First-principles data

Calculations on HfW3C2N2 (C2/m) with DFT (PBEsol) yield a density of states within about 0.2 eV of the Fermi level of 0.244 states/eV per atom.
With DFT (r2SCAN), we obtain for SnPbGe6Se6Te2 (#6) (remark: doubtful: it includes the strain energy of another functional's geometry) a formation energy of -0.2 eV/atom.
With B1WC, we obtain for In5Sb3S3 (#25) (on the lattice of In5As3S3) (remark: doubtful) a computed band gap of 0.2 eV.
Calculations on SnZnTe2 (#156) with r2SCAN+D3(BJ) yield a lowest optical phonon at the zone centre (negative if imaginary) of 17.59 cm⁻¹.
Calculations on Ir8Ni (I4/mmm) (at 10 GPa) with DFT (r2SCAN) yield a volume of 14 Å³/atom.
With DFT (r2SCAN), we obtain for Hg2GeTe4 (#82) (-3% biaxial strain in the (100) plane, other dimensions held) a computed band gap of 0.4 eV. When unstrained Hg2GeTe4 (I-4) is measured, the band gap is 0.4 eV (polycrystal, Goldsmid-Sharp estimate from the measured Seebeck maximum).
With DFT (PBEsol), we obtain for K2H4CoSe2O10 (P-1) a formation energy of -1.1 eV/atom.
With DFT (r2SCAN), we obtain for Mn2TaNbO8 (P2) a net magnetic moment of 0.7 μB/atom.